DFT (PBE) run on BaCaTi₂O₆ (P4mm), (001) in-plane biaxial strain of -1.5% finished: mean electron effective mass = 0.76 m_e
MACE-MPA-0 (machine-learned potential) run on Ba₃Sc₂O₆ (I4/mmm) finished: volume = 17.3 Å³/atom
DFT (PBEsol) run on VNiSi (F4̄3m) finished: density of states within about 0.2 eV of the Fermi level = 1.327 states/eV per atom, spin polarisation near the Fermi level = 78.62 %, largest spin moment on one atom = 0.727 μB
DFT (PBEsol) run on Cd₂SeTe (P4̄m2) finished: theoretical smallest direct gap = 0.402 eV
LDA (VWN) run on Bi₂Pd (I4/mmm), under uniaxial strain of -3.6% in the [110] direction, other dimensions fixed finished: density of states within about 0.2 eV of the Fermi level = 0.390 states/eV per atom, mean Fermi velocity = 9.229 10⁵ m/s
DFT (PBE) run on Ga₂AsSb (R3m), fixed In₂AsSb cell (remark: doubtful) finished: density of states within about 0.2 eV of the Fermi level = 0.093 states/eV per atom
MACE-MPA-0 (machine-learned potential) run on Co4PtGe (P-6m2) finished: volume = 12.5 Å³/atom
PBE+D3(BJ) run on NbSSe (R3m) finished: density = 5.737 g/cm³, mean distance to the nearest neighbour = 2.505 Å, lattice constant a = 3.360 Å, lattice constant c = 18.12 Å, mean distance from the Nb site to its 6 nearest neighbours = 2.530 Å
PBE+D3(BJ) run on LaTeCl (P6₃mc) finished: theoretical band gap = 2.22 eV
MACE-MPA-0 (machine-learned potential) run on YSc₆InN₈ (Pmm2) finished: formation energy = -1.62 eV/atom
DFT (PBEsol) run on 14H-SiC, 5 GPa finished: lattice constant a = 3.057 Å, lattice constant c = 34.98 Å, density = 3.293 g/cm³, mean distance to the nearest neighbour = 1.872 Å, shortest distance from C to its first shell of neighbours = 1.871 Å, longest distance from C to its first shell of neighbours = 1.879 Å; vs measured: SiC (P3m1) at ambient pressure: a = 3.08, c = 35.277 Å (diffraction); SiC (moissanite, hexagonal, Z = 6, P63mc) at ambient pressure: density 3.218 g/cm³
DFT (PBE) run on LaAlGe (P6̄m2), fixed LaGaGe cell finished: mean distance to the nearest neighbour = 2.785 Å, mean distance from the Al site to its 3 nearest neighbours = 2.518 Å
DFT (PBE) run on CdIn (P6̄m2) finished: density = 7.356 g/cm³, mean distance to the nearest neighbour = 3.280 Å, lattice constant a = 3.280 Å, lattice constant c = 5.505 Å, mean distance from the In site to its 12 nearest neighbours = 3.311 Å
DFT (PBEsol) run on rutile SnO₂ (P4₂/mnm), (001) in-plane biaxial strain of +1% finished: lattice constant a = 4.818 Å, lattice constant c = 3.191 Å, density = 6.755 g/cm³, mean distance to the nearest neighbour = 2.071 Å, shortest distance from O to its first shell of neighbours = 2.071 Å, longest distance from O to its first shell of neighbours = 2.087 Å; vs measured: unstrained SnO2 (cassiterite, P42/mnm): density 6.992 g/cm³ (X-ray density); unstrained SnO2 (rutile type, P42/mnm): a = 4.75, c = 3.19 Å
DFT (PBE) run on FePdB (Cm) finished: density = 8.926 g/cm³, mean distance to the nearest neighbour = 2.139 Å, lattice constant a = 7.574 Å, lattice constant b = 4.568 Å, lattice constant c = 7.445 Å, β of the conventional cell = 90.59 °
PET-OMat-S (machine-learned potential) run on 2H-CuGaO₂ finished: lowest optical phonon at the zone centre (negative if imaginary) = 44.71 cm⁻¹